{"compound": "TiSn₂S₆", "system": "sheet", "method": "hybrid DFT (HSE06)", "electron affinity [eV]": 5.6}
{"compound": "LaMnGa₂", "space_group": "P4/mmm, tetragonal", "system": "(001)-plane biaxial strain: -1.2%", "method": "MACE-MPA-0 (machine-learned potential)", "energy relative to the unstrained cell [meV/atom]": 1.610, "mean in-plane stress, positive in tension [GPa]": -1.039}
{"compound": "Zn₂Ga₂Te₅", "space_group": "P3̄m1, trigonal", "method": "DFT (LDA)", "density of states within about 0.2 eV of the Fermi level [states/eV per atom]": 0.416}
{"compound": "MoRe", "space_group": "Pm-3m", "system": "at 16 GPa", "method": "DFT-PBEsol", "density of states within about 0.2 eV of the Fermi level [states/eV per atom]": 0.873, "mean Fermi velocity [10⁵ m/s]": 6.700}
{"compound": "Ga₃B₂NP₄", "space_group": "R3m, rhombohedral", "system": "+4.5% shear, axes [0001] and [112̄0]", "method": "DFT-PBEsol", "computed band gap [eV]": 0.0}
{"compound": "hexagonal GdCl₃", "system": "under uniaxial strain of +2% in the [0001] direction", "method": "DFT (r2SCAN)", "largest spin moment on one atom [μB]": 6.767}
{"compound": "HfTa₃C₄", "space_group": "Pm3̄m, cubic", "system": "under 7.5 GPa pressure", "method": "DFT (r2SCAN)", "volume [Å³ per atom]": 11}
{"compound": "IrCuAl₂", "space_group": "Cmme, orthorhombic", "method": "DFT-PBEsol", "lattice constant a [Å]": 5.066, "lattice constant b [Å]": 8.049, "lattice constant c [Å]": 5.201, "density [g/cm³]": 9.700, "mean distance to the nearest neighbour [Å]": 2.540, "shortest distance from Ir to its first shell of neighbours [Å]": 2.553, "measured": "a = 5.065 Å (X-ray powder diffraction, on the paper's own axes)"}
{"compound": "WV₂ReS₈", "space_group": "P6̄m2, hexagonal", "method": "optB88-vdW", "volume [Å³ per atom]": 18}
{"compound": "RbYOSe", "space_group": "Pmm2, orthorhombic", "method": "DFT-PBEsol", "volume [Å³ per atom]": 29}
{"compound": "Pb₂HgS₃", "space_group": "P3m1, trigonal", "method": "DFT-PBE", "electron effective mass [electron masses]": 0.14}
{"compound": "Ba₂RuTaO₆", "space_group": "P4/mmm, tetragonal", "system": "(001)-plane biaxial strain: +2%", "method": "DFT-PBE", "magnetic moment [μB per atom]": 0.1}
{"compound": "HfZr2SnO8", "space_group": "P-4m2", "method": "MACE-MPA-0 (machine-learned potential)", "formation energy [eV per atom]": -3.1}
{"compound": "TiSnS4", "space_group": "P-3m1", "system": "-1.6% biaxial strain in the (0001) plane", "method": "PBE+D3(BJ)", "computed smallest direct gap [eV]": 0.526}
{"compound": "SnMoS₄", "space_group": "Cm, monoclinic", "method": "PBE+D3(BJ)", "density of states within about 0.2 eV of the Fermi level [states/eV per atom]": 0.335}
{"compound": "MnCoAlSi", "space_group": "F4̄3m, cubic", "system": "under uniaxial strain of -0.75% in the [111] direction", "method": "DFT (r2SCAN)", "remark": "doubtful", "density of states within about 0.2 eV of the Fermi level [states/eV per atom]": 0.614}
{"compound": "1T-HfSe2", "space_group": "P-3m1", "method": "PBE+D3(BJ)", "lowest optical phonon at the zone centre (negative if imaginary) [cm⁻¹]": 96.31}
{"compound": "PbGeSi₁₄", "space_group": "P4̄2m, tetragonal", "system": "(100)-plane biaxial strain: -2%", "method": "PET-MAD-S 1.6 (machine-learned potential)", "volume [Å³ per atom]": 21}
{"compound": "CsCl-type AlRu", "method": "DFT-PBEsol", "volume [Å³ per atom]": 13, "measured": "volume = 13.39 Å³/atom (diffraction)"}
{"compound": "Hf₃Nb₂WN₆", "space_group": "Cmmm, orthorhombic", "system": "under 10 GPa pressure", "method": "DFT-PBEsol", "longest distance from N to its first shell of neighbours [Å]": 2.202, "change in volume [%]": -2.908}
{"compound": "rock-salt SnSe", "space_group": "Fm3̄m, cubic", "system": "(110)-plane biaxial strain: -2.4%", "method": "rSCAN", "volume [Å³ per atom]": 26, "measured": "unstrained SnSe (Fm-3m): volume = 27.27 Å³/atom (diffraction)"}
{"compound": "MgIn₂Si₂", "space_group": "P4mm, tetragonal", "method": "DFT-PBE", "density of states within about 0.2 eV of the Fermi level [states/eV per atom]": 0.332}
{"compound": "ZnSiO₃", "space_group": "R32, rhombohedral", "method": "rigid-ion Morse (force field)", "lowest optical phonon at the zone centre (negative if imaginary) [cm⁻¹]": 146.1}
{"compound": "Pb₂HgI₆", "space_group": "P3m1, trigonal", "method": "PBE+D3(BJ)", "computed band gap [eV]": 1.2}